Simulation summary

CdTl₄P₄S [R3m, rhombohedral]; LDA; V/N: 26.3 Å³/atom
Sc₂RuPd [P4/mmm, tetragonal]; MACE-MPA-0 (machine-learned potential); lowest optical-branch frequency at the BZ center (negative for an imaginary mode): 111.7 cm^-1
CaVZnF6 [P312], +3.6% biaxial strain in the (0001) plane; CAM-B3LYP; calculated VBM–CBM gap: 6.13 eV
SnWS₂Te₂ [P6̄m2, hexagonal]; r2SCAN+rVV10; V/N: 24.0 Å³/atom
Zn6Te5O [P31m]; r²SCAN; V/N: 24.9 Å³/atom
Ir2Ag5 [C2/m]; PET-OMAD-S (machine-learned potential); V/N: 16.0 Å³/atom
Mg₆In₂O [P4/mmm, tetragonal]; r²SCAN (remark: doubtful: the average over energy may be far from the value at the Fermi level itself, and can even change the other way); electronic density of states near the Fermi level (within about 0.2 eV): 0.295 states/eV per atom
TaNb₃CN₃ [P3m1, trigonal]; SevenNet-0 (machine-learned potential); heat of formation: -0.57 eV atom⁻¹
YAl₂Ge₂ [P3̄m1, trigonal]; r²SCAN (remark: doubtful); unscreened plasma frequency along c: 1.809 eV; bulk resistivity × MFP, c direction: 92.02 10⁻¹⁶ Ω m²
MgHfPtZn [F4̄3m, cubic]; GGA-PBEsol; electronic density of states near the Fermi level (within about 0.2 eV): 0.452 states/eV per atom; average v_F: 4.301 10⁵ m/s; G_VRH: 49.47 GPa; isotropic Young's modulus in the Voigt–Reuss–Hill (VRH) scheme: 132.2 GPa; elastic constant C11: 166.1 GPa; elastic constant C12: 118.4 GPa
beta-Sn [I4₁/amd, tetragonal], +1.6% biaxial strain in the (100) plane; LAK; V/N: 30.6 Å³/atom; vs measured: unstrained Sn (I41/amd): volume = 27.06 Å³/atom (298 K, diffraction)
Ti2SiC [P4/mmm]; r²SCAN; calculated VBM–CBM gap: 0.00 eV